compound  symmetry  case  measured  functional  remark  result
AlBAs2  P-4m2  +1% biaxial strain in the (001) plane  -  PET-OMAD-S+D3(BJ) (machine-learned potential)  -  mean phonon thermal conductivity κph at a temperature of 300 K 75.02 W/mK; κph(300 K) perpendicular to the c axis 82.67 W/mK; κph ∥ c at 300 K 59.71 W/mK; direction-averaged lattice contribution to the thermal conductivity at 300 K with every element isotopically pure 76.03 W/mK
boron nitride  F-43m, No. 216  -  thermal conductivity 6 W/(cm K) (cubic, polycrystal)  PET-OMAD-S (machine-learned potential)  -  mean phonon thermal conductivity κph at a temperature of 300 K 797.0 W/mK; direction-averaged lattice contribution to the thermal conductivity at 300 K with every element isotopically pure 1541 W/mK
tetragonal ZrOS  P4/nmm  -  -  PET-MAD-S 1.6 (machine-learned potential)  -  mean phonon thermal conductivity κph at a temperature of 300 K 14.68 W/mK; κph(300 K) perpendicular to the c axis 17.61 W/mK; κph ∥ c at 300 K 8.822 W/mK; direction-averaged lattice contribution to the thermal conductivity at 300 K with every element isotopically pure 15.06 W/mK
CdAlSbS  R3m, No. 160  -  -  PET-OMAD-S (machine-learned potential)  doubtful  mean phonon thermal conductivity κph at a temperature of 300 K 8.036 W/mK; κph(300 K) perpendicular to the c axis 8.566 W/mK; κph ∥ c at 300 K 6.976 W/mK; direction-averaged lattice contribution to the thermal conductivity at 300 K with every element isotopically pure 8.195 W/mK
2H-stannic sulfide  P-3m1, No. 164  -3% biaxial strain in the (0001) plane  SnS2 (P-3m1): thermal conductivity 3.45 W/(m K) (nanostructure, 16 nm, in the basal plane, 295 K, microfabricated thermoelectric measurement platform)  PET-MAD-S 1.6+D3(BJ) (machine-learned potential)  -  mean phonon thermal conductivity κph at a temperature of 300 K 12.29 W/mK; κph(300 K) perpendicular to the c axis 17.86 W/mK; κph ∥ c at 300 K 1.163 W/mK; direction-averaged lattice contribution to the thermal conductivity at 300 K with every element isotopically pure 12.70 W/mK
LiSr2CuAs2  P-6m2, No. 187  -  -  DFT (r2SCAN)  doubtful: two programs disagree under PBEsol  mean phonon thermal conductivity κph at a temperature of 300 K 3.797 W/mK; κph(300 K) perpendicular to the c axis 4.125 W/mK; κph ∥ c at 300 K 3.143 W/mK; direction-averaged lattice contribution to the thermal conductivity at 300 K with every element isotopically pure 3.880 W/mK
Ge3N4  I-43d  -  -  DFT-PBEsol  doubtful: two programs disagree under PBEsol  mean phonon thermal conductivity κph at a temperature of 300 K 66.56 W/mK; direction-averaged lattice contribution to the thermal conductivity at 300 K with every element isotopically pure 75.57 W/mK
ordered Mg0.25Zn0.75O  P-43m, No. 215  at 6 GPa  -  PET-MAD-S 1.6+D3(BJ) (machine-learned potential)  -  mean phonon thermal conductivity κph at a temperature of 300 K 35.19 W/mK; direction-averaged lattice contribution to the thermal conductivity at 300 K with every element isotopically pure 39.10 W/mK
carbon  Fd-3m, No. 227  -  thermal conductivity 2000 W/(m K) (diamond, type I)  DFT (r2SCAN)  -  mean phonon thermal conductivity κph at a temperature of 300 K 2362 W/mK; direction-averaged lattice contribution to the thermal conductivity at 300 K with every element isotopically pure 3384 W/mK
MgZnIn4O8  F-43m, No. 216  -0.75% uniaxial strain along [111]  -  PET-OMAD-S (machine-learned potential)  -  mean phonon thermal conductivity κph at a temperature of 300 K 15.55 W/mK; κph(300 K) perpendicular to the c axis 15.76 W/mK; κph ∥ c at 300 K 15.12 W/mK; direction-averaged lattice contribution to the thermal conductivity at 300 K with every element isotopically pure 15.67 W/mK
CuAlS2  P-4m2  -  -  PET-MAD-S 1.6+D3(BJ) (machine-learned potential)  -  mean phonon thermal conductivity κph at a temperature of 300 K 8.890 W/mK; κph(300 K) perpendicular to the c axis 10.12 W/mK; κph ∥ c at 300 K 6.441 W/mK; direction-averaged lattice contribution to the thermal conductivity at 300 K with every element isotopically pure 8.950 W/mK
ordered In0.5Al0.5N  P3m1, No. 156  -  -  PET-MAD-S 1.6 (machine-learned potential)  -  mean phonon thermal conductivity κph at a temperature of 300 K 96.25 W/mK; κph(300 K) perpendicular to the c axis 104.7 W/mK; κph ∥ c at 300 K 79.28 W/mK; direction-averaged lattice contribution to the thermal conductivity at 300 K with every element isotopically pure 97.42 W/mK
aluminium oxide  P63/mmc, No. 194  -  Al2O3 (corundum, R-3c): thermal conductivity 0.3 W/(cm K) (in the basal plane, 298 K), thermal conductivity 38.9 W/(m K) (along c, 298 K); Al2O3 (phase not stated): thermal conductivity 0.35 W/(cm K) (ceramic, 99.7 HF grade)  PET-MAD-S 1.6 (machine-learned potential)  -  mean phonon thermal conductivity κph at a temperature of 300 K 13.33 W/mK; κph(300 K) perpendicular to the c axis 12.98 W/mK; κph ∥ c at 300 K 14.04 W/mK; direction-averaged lattice contribution to the thermal conductivity at 300 K with every element isotopically pure 13.34 W/mK
BaMgO2  Cmcm  -  -  PET-OMAD-S (machine-learned potential)  -  mean phonon thermal conductivity κph at a temperature of 300 K 4.471 W/mK; direction-averaged lattice contribution to the thermal conductivity at 300 K with every element isotopically pure 4.516 W/mK
AgAlSe2  P-4m2  +1.5% biaxial strain in the (001) plane  -  DFT-PBEsol  doubtful: two programs disagree under PBEsol  mean phonon thermal conductivity κph at a temperature of 300 K 2.042 W/mK; κph(300 K) perpendicular to the c axis 2.403 W/mK; direction-averaged lattice contribution to the thermal conductivity at 300 K with every element isotopically pure 2.053 W/mK
ordered AlAs0.5Sb0.5  R3m, No. 160  -0.5% uniaxial strain along [11-20]  -  PET-MAD-S 1.6 (machine-learned potential)  -  mean phonon thermal conductivity κph at a temperature of 300 K 37.81 W/mK; κph(300 K) perpendicular to the c axis 40.39 W/mK; κph ∥ c at 300 K 32.65 W/mK; direction-averaged lattice contribution to the thermal conductivity at 300 K with every element isotopically pure 38.47 W/mK
ordered Al0.5Ga0.5P  P-4m2, No. 115  1 + 1 superlattice  -  DFT-PBEsol  -  mean phonon thermal conductivity κph at a temperature of 300 K 47.01 W/mK; κph(300 K) perpendicular to the c axis 49.48 W/mK; κph ∥ c at 300 K 42.09 W/mK; direction-averaged lattice contribution to the thermal conductivity at 300 K with every element isotopically pure 48.13 W/mK
ordered Mg0.75Zn0.25O  Pmm2, No. 25  at 12 GPa  -  PET-OMat-S (machine-learned potential)  -  mean phonon thermal conductivity κph at a temperature of 300 K 35.05 W/mK; direction-averaged lattice contribution to the thermal conductivity at 300 K with every element isotopically pure 36.74 W/mK
K2MgZnF6  Fm-3m, No. 225  -  -  DFT (r2SCAN)  -  mean phonon thermal conductivity κph at a temperature of 300 K 4.016 W/mK; direction-averaged lattice contribution to the thermal conductivity at 300 K with every element isotopically pure 4.032 W/mK
ZnHg3Te4  R3m  -  -  DFT-PBEsol  doubtful  mean phonon thermal conductivity κph at a temperature of 300 K 1.437 W/mK; κph ∥ c at 300 K 1.024 W/mK; direction-averaged lattice contribution to the thermal conductivity at 300 K with every element isotopically pure 1.444 W/mK
zinc silicon nitride  R3m, No. 160  at 6 GPa  -  DFT (r2SCAN)  -  mean phonon thermal conductivity κph at a temperature of 300 K 69.52 W/mK; κph(300 K) perpendicular to the c axis 78.07 W/mK; κph ∥ c at 300 K 52.41 W/mK; direction-averaged lattice contribution to the thermal conductivity at 300 K with every element isotopically pure 82.56 W/mK
MgZn2O3  I-4m2  at 6 GPa  -  PET-OMat-S (machine-learned potential)  -  mean phonon thermal conductivity κph at a temperature of 300 K 34.53 W/mK; κph(300 K) perpendicular to the c axis 38.52 W/mK; direction-averaged lattice contribution to the thermal conductivity at 300 K with every element isotopically pure 37.54 W/mK
titanium(IV) oxide  Pmmn, No. 59  -  TiO2 (rutile, P42/mnm): thermal conductivity 8.3 W/(m K) (298 K, average over crystal directions)  PET-OMat-S+D3(BJ) (machine-learned potential)  -  mean phonon thermal conductivity κph at a temperature of 300 K 12.14 W/mK; direction-averaged lattice contribution to the thermal conductivity at 300 K with every element isotopically pure 12.22 W/mK
hexagonal dilithium peroxide  P63/mmc, No. 194  -  -  PET-OMAD-S+D3(BJ) (machine-learned potential)  -  mean phonon thermal conductivity κph at a temperature of 300 K 8.155 W/mK; κph(300 K) perpendicular to the c axis 8.715 W/mK; κph ∥ c at 300 K 7.035 W/mK; direction-averaged lattice contribution to the thermal conductivity at 300 K with every element isotopically pure 8.248 W/mK